1. Ba$_{2}$SrSc (F$\bar{4}$3m, No. 216): DFT-PBEsol bulk resistivity at room temperature 85 μΩ cm
2. SrMg2PtZn (I4mm): DFT-PBEsol bulk resistivity at room temperature 14 μΩ cm
3. GaAl3 (C2/m): DFT-PBEsol bulk resistivity at room temperature 4 μΩ cm
4. HfVInN (P$\bar{3}$m1, No. 164): DFT-r2SCAN bulk resistivity at room temperature 45 μΩ cm
5. MoVRuC (P$\bar{3}$m1, No. 164): DFT-PBEsol bulk resistivity at room temperature 37 μΩ cm
6. Ta$_{2}$VCN$_{2}$ (Ama2, No. 40): DFT-PBEsol bulk resistivity at room temperature 29 μΩ cm
7. YRh2NiB (P4/mmm): DFT-r2SCAN (remark: doubtful) bulk resistivity at room temperature 12 μΩ cm
8. Ru2CuNi (P4mm), on the lattice of Ru2PtNi: DFT-PBEsol bulk resistivity at room temperature 17 μΩ cm
9. Ta$_{3}$In (P4/mmm, No. 123): DFT-r2SCAN bulk resistivity at room temperature 28 μΩ cm
10. LaCuGe3 (I4mm): DFT-r2SCAN bulk resistivity at room temperature 21 μΩ cm
11. CuGaAl (F$\bar{4}$3m, No. 216): DFT-r2SCAN bulk resistivity at room temperature 5 μΩ cm
12. Pd3Cu (P63/mmc): DFT-PBEsol bulk resistivity at room temperature 12 μΩ cm
13. Sc$_{3}$Si$_{2}$ (P4/mbm, No. 127): DFT-PBEsol bulk resistivity at room temperature 59 μΩ cm
14. TiNbCu$_{3}$Al$_{3}$ (P4mm, No. 99): DFT-PBEsol bulk resistivity at room temperature 59 μΩ cm
15. SrRh2Zn (R-3m): DFT-PBEsol bulk resistivity at room temperature 42 μΩ cm
16. MoAg (P21/m): DFT-r2SCAN bulk resistivity at room temperature 18 μΩ cm
17. ordered W$_{0.5}$Mo$_{0.5}$Ge$_{0.5}$Si$_{1.5}$ (Cm, No. 8): DFT-r2SCAN bulk resistivity at room temperature 14 μΩ cm
18. Hf$_{2}$PdIn (P4/mmm, No. 123): DFT-r2SCAN bulk resistivity at room temperature 34 μΩ cm
19. MgCuIn (F$\bar{4}$3m, No. 216): DFT-r2SCAN bulk resistivity at room temperature 5 μΩ cm
20. ScMo$_{2}$Al$_{4}$ (I4/mmm, No. 139): DFT-r2SCAN bulk resistivity at room temperature 20 μΩ cm
21. CaMgPd$_{2}$Al$_{2}$ (P$\bar{3}$m1, No. 164): DFT-PBEsol bulk resistivity at room temperature 14 μΩ cm
22. CaNiZn4 (P-6m2): DFT-PBEsol bulk resistivity at room temperature 16 μΩ cm
23. MgRuIrGe (F$\bar{4}$3m, No. 216): DFT-r2SCAN bulk resistivity at room temperature 4 μΩ cm
24. ZrRu$_{4}$Si$_{3}$ (P4/mmm, No. 123): DFT-r2SCAN bulk resistivity at room temperature 31 μΩ cm
25. 1T-silicon ditelluride: DFT-r2SCAN bulk resistivity at room temperature 102 μΩ cm
26. RuPt$_{3}$ (I4/mmm, No. 139), on the lattice of RuIr3: DFT-PBEsol bulk resistivity at room temperature 7 μΩ cm
27. RuB2-type osmium diboride, at 3 GPa: DFT-r2SCAN bulk resistivity at room temperature 25 μΩ cm [observed: OsB2 (orthorhombic, Pmmn) at ambient pressure: resistivity = 36 μΩ cm (ceramic, 300 K, four-probe ac resistivity)]
28. Sr2Ga2Al (Immm): DFT-PBEsol bulk resistivity at room temperature 58 μΩ cm
29. MgScPdNi (F-43m): DFT-PBEsol bulk resistivity at room temperature 10 μΩ cm
30. BaSrAuGe (R3m, No. 160): DFT-PBEsol bulk resistivity at room temperature 130 μΩ cm
31. HfRhPtIn (I$\bar{4}$m2, No. 119): DFT-r2SCAN bulk resistivity at room temperature 30 μΩ cm
32. CaRu$_{2}$GeP (I4mm, No. 107): DFT-PBEsol bulk resistivity at room temperature 25 μΩ cm